Computed values

Al₄GaSb₅ (R3m, #160), under biaxial strain of -0.75% in the (0001) plane
functional: PBE
a: 4.373 Å
unit cell dimension c: 54.12 Å
ρ: 4.372 g/cm^3
mean nearest-neighbour (NN) spacing: 2.684 Å
smallest first-neighbour distance of aluminum: 2.683 Å
longest Al–X distance (X = first-shell neighbor): 2.700 Å

GaIn₃O₆ (R3, #146), under biaxial strain of -3% in the (0001) plane
functional: GLLB-SC
theoretical electronic band gap: 3.42 eV

LiZnSb (P63mc), +2.4% uniaxial strain along [010], other dimensions held
functional: PET-OMat-S (machine-learned potential)
strain energy: 2.838 meV atom⁻¹
applied uniaxial stress (σ > 0 for tension): 1.772 GPa

PtMoS₄ (P6̄m2, #187)
functional: PBEsol
density of states N(E) averaged over approximately E_F ± 0.2 eV: 0.546 states/eV per atom

SnSSe (Cm)
functional: HSE06
theoretical electronic band gap: 1.25 eV
experimental value: SnSSe (alloy, P-3m1): band gap = 1.59 eV (nanostructure, diffuse reflectance)

CuLaRbO₃ (Imm2, #44), under an applied pressure of 6 GPa
functional: PBEsol
a: 3.565 Å
unit cell dimension b: 3.972 Å
unit cell dimension c: 12.21 Å
ρ: 6.452 g/cm^3
mean nearest-neighbour (NN) spacing: 2.084 Å
smallest first-neighbour distance of lanthanum: 2.215 Å

Al₄Fe₂Be₅ (C2/m, #12), biaxially strained by -3.6% in the (001) plane, cell otherwise fixed
functional: SevenNet-l3i5 (machine-learned potential)
strain energy: 31.78 meV atom⁻¹
direction-averaged in-plane stress σ_ip (positive for tension): -14.51 GPa

Ge₂SiN₄ (I4̄2d, #122), under biaxial strain of -2.25% in the (100) plane
functional: PBEsol
strain energy: 9.322 meV atom⁻¹
direction-averaged in-plane stress σ_ip (positive for tension): -6.018 GPa

δ-NbN, under an applied pressure of 9 GPa
functional: PBEsol
atomic volume: 10.2 A^3/atom
experimental value: NbN (Fm-3m) at ambient pressure: volume = 10.47 Å³/atom (diffraction)

AlYSc₂N₄ (C2/m, #12)
functional: PBE
ρ: 4.640 g/cm^3
mean nearest-neighbour (NN) spacing: 2.207 Å
a: 10.62 Å
unit cell dimension b: 3.199 Å
unit cell dimension c: 5.591 Å
β angle of the conventional unit cell: 99.45 °

Al₂NP (P3m1, #156), under biaxial strain of -0.75% in the (0001) plane
functional: PBE
lattice strain perpendicular to the (0001) planes: 0.354 %

ZnSnO₂ (R3m, #160)
functional: MACE-MPA-0 (machine-learned potential)
heat of formation: -1.25 eV/atom